When monoclinic ordered Hf₀.₅Ti₀.₅O₂ (C2/m) (+3% (001) biaxial strain) is calculated with DFT-PBEsol, the calculated smallest direct gap is 3.195 eV.

We ran r2SCAN+rVV10 on arsenolamprite (arsenic) (remark: doubtful: it relaxed to a cell whose proportions differ from the given one's by over 8%) and found that its volume is 23.6 Å³/atom. Measurements on it find a volume of 22.13 Å³/atom (diffraction).

We ran MACE-MPA-0 (machine-learned potential) on Sn3GeSi2N8 (Pm) (+1% biaxial strain in the (100) plane) and found that its volume is 14.0 Å³/atom.

When rhombohedral S₃SbTl₃ (R3m) is calculated with DFT (r2SCAN) (remark: without LO-TO splitting), the highest zone-center phonon is 323 cm-1. Experiment gives it a highest zone-centre phonon of 326 cm⁻¹ (powder, 77 K, infrared absorption).

When monoclinic ordered Hf₀.₇₅Ti₀.₂₅N (C2/m) (-1.5% (010) biaxial strain) is calculated with PET-OMat-S (machine-learned potential), the volume is 11.0 Å³/atom.

We ran SevenNet-0 (machine-learned potential) on orthorhombic ordered Zr₀.₇₅Ti₀.₂₅O₂ (Amm2) (at p = 12 GPa) and found that its volume is 10.6 Å³/atom.

When hexagonal MnS (manganese(II) sulfide) (P6₃/mmc) is calculated with PW91 (remark: doubtful), the density of states within about 0.2 eV of the Fermi level is 0.404 states/eV per atom.

When monoclinic In₅N₂P₃ (Cm) (-3% biaxial (11-20) strain at constant perpendicular cell length) is calculated with PET-OMat-S (machine-learned potential), the energy relative to the unstrained cell is 22.96 meV/atom and the mean in-plane stress, positive in tension is -5.935 GPa.

When hexagonal TiSi (titanium monosilicide) (P6₃/mmc) is calculated with DFT-PBEsol, the bulk modulus is 115 GPa.

When CuMnSb (I-4m2) (-2% biaxial strain in the (001) plane) is calculated with DFT-PBE, the magnetic moment is 0.00 μB/atom.

We ran AM05 on C15 ZrV2 (Fd-3m) (-1.2% biaxial strain in the (001) plane) and found that its density of states within about 0.2 eV of the Fermi level is 1.925 states/eV per atom, its energy relative to the unstrained cell is 1.462 meV/atom and its mean in-plane stress, positive in tension is -1.092 GPa.

We ran PET-OMat-S (machine-learned potential) on Al2PAs (R3m) (-1.5% uniaxial strain along [1-100]) and found that its energy relative to the unstrained cell is 1.789 meV/atom and its uniaxial stress, positive in tension is -1.702 GPa.